{"compound": "ZrTaCN", "space_group": "Pmm2, No. 25", "method": "DFT (LDA)", "atomic volume [Å^3/atom]": 11.2}
{"compound": "Al8P7As", "space_group": "P3m1, No. 156", "method": "DFT-r2SCAN", "atomic volume [Å^3/atom]": 20.8}
{"compound": "intermetallic Ti3Ru", "space_group": "Fm-3m, No. 225", "method": "DFT-PBEsol", "atomic volume [Å^3/atom]": 15.0}
{"compound": "Ta4NbVN6", "space_group": "P-6", "method": "r²SCAN+SOC", "atomic volume [Å^3/atom]": 11.0}
{"compound": "Pb3Bi2Se6", "space_group": "R-3m", "method": "rev-vdW-DF2", "atomic volume [Å^3/atom]": 30.1}
{"compound": "In2PbBr2I2", "space_group": "C2/m", "method": "DFT-PBEsol", "atomic volume [Å^3/atom]": 36.7}
{"compound": "intermetallic TaNb2V2Mo", "space_group": "Cmmm, No. 65", "method": "DFT-HSE06", "atomic volume [Å^3/atom]": 15.9}
{"compound": "intermetallic V2MoZn", "space_group": "Immm, No. 71", "method": "DFT-r2SCAN", "atomic volume [Å^3/atom]": 13.9}
{"compound": "intermetallic IrNiCuAl3", "space_group": "P4mm, No. 99", "method": "HSE12", "atomic volume [Å^3/atom]": 12.7}
{"compound": "intermetallic Cu2Sn3", "space_group": "P-3m1, No. 164", "method": "rSCAN", "atomic volume [Å^3/atom]": 21.0}
{"compound": "wurtzite-derived Mg2PN3", "method": "DFT-HSE06", "atomic volume [Å^3/atom]": 10.7, "observed": "volume 10.87 Å³/atom (diffraction)"}
{"compound": "ScAl5N6 (scandium aluminum nitride)", "space_group": "P-4m2, No. 115", "system": "+1.6% biaxial strain parallel to (110)", "method": "PET-MAD-S 1.6 (machine-learned potential)", "atomic volume [Å^3/atom]": 11.2}
{"compound": "Ga3In4P3As4", "space_group": "R3m, No. 160", "system": "under uniaxial strain of +1.5% in the [0001] direction", "method": "PBE0", "atomic volume [Å^3/atom]": 25.1}
{"compound": "V5Ni", "space_group": "Cmmm", "method": "DFT-PBEsol", "atomic volume [Å^3/atom]": 12.4}
{"compound": "GaAl3N4", "space_group": "P-4m2", "system": "-3.6% biaxial strain in the (001) plane", "method": "OFR2", "atomic volume [Å^3/atom]": 10.3}
{"compound": "Sb3AsNb4O16", "space_group": "P1", "method": "DFT-PBEsol", "atomic volume [Å^3/atom]": 13.4}
{"compound": "TiPtGe (titanium platinum germanide)", "space_group": "P-6m2, No. 187", "method": "r²SCAN+rVV10", "atomic volume [Å^3/atom]": 15.2}
{"compound": "In5GaS8 (indium gallium sulfide)", "space_group": "I-4, No. 82", "system": "8 GPa", "method": "PET-OMAD-S (machine-learned potential)", "remark": "doubtful: it relaxed to a cell whose proportions differ from the given one's by over 8%", "atomic volume [Å^3/atom]": 17.8}
{"compound": "GaIn3AsPSb2", "space_group": "Cm, No. 8", "method": "PET-OMAD-S (machine-learned potential)", "atomic volume [Å^3/atom]": 29.0}
{"compound": "HfNbTi2C4", "space_group": "Cmmm", "method": "DFT-r2SCAN", "atomic volume [Å^3/atom]": 11.1}
{"compound": "AgInTe2O8", "space_group": "C2/m", "method": "DFT-r2SCAN", "atomic volume [Å^3/atom]": 16.0}
{"compound": "Pt2PdAu3", "space_group": "P-3m1", "method": "DFT-PBEsol", "atomic volume [Å^3/atom]": 15.9}
{"compound": "Zr2SSeTe2", "space_group": "P3m1, No. 156", "system": "0.5 GPa", "method": "DFT (LDA)", "atomic volume [Å^3/atom]": 24.7}
{"compound": "Nb3ZrC2P2", "space_group": "P3m1, No. 156", "method": "PET-MAD-S 1.6 (machine-learned potential)", "atomic volume [Å^3/atom]": 14.1}
{"compound": "Pb2CdSn3Se6", "space_group": "C2/m", "method": "DFT-HSE06", "atomic volume [Å^3/atom]": 27.7}
{"compound": "SnCdPbMgTe4", "space_group": "P2/m, No. 10", "method": "DFT (LDA)", "atomic volume [Å^3/atom]": 28.9}
{"compound": "Rb2TeS2F4", "space_group": "C2/m, No. 12", "method": "r²SCAN+D4", "atomic volume [Å^3/atom]": 22.2}
{"compound": "HfSnSi2O8", "space_group": "P2/m, No. 10", "method": "SOGGA", "atomic volume [Å^3/atom]": 10.0}
{"compound": "BaRhGe3 (barium rhodium germanide)", "space_group": "Fmm2, No. 42", "method": "MACE-MPA-0 (machine-learned potential)", "atomic volume [Å^3/atom]": 21.9}
{"compound": "Co8Si3Ge", "space_group": "Pm-3m, No. 221", "method": "PET-OMat-S (machine-learned potential)", "atomic volume [Å^3/atom]": 12.5}
{"compound": "intermetallic ScCoZn", "space_group": "Imma, No. 74", "method": "DFT-r2SCAN", "atomic volume [Å^3/atom]": 14.6}
{"compound": "PtCuAl4", "space_group": "R-3m", "method": "MACE-MPA-0 (machine-learned potential)", "atomic volume [Å^3/atom]": 16.8}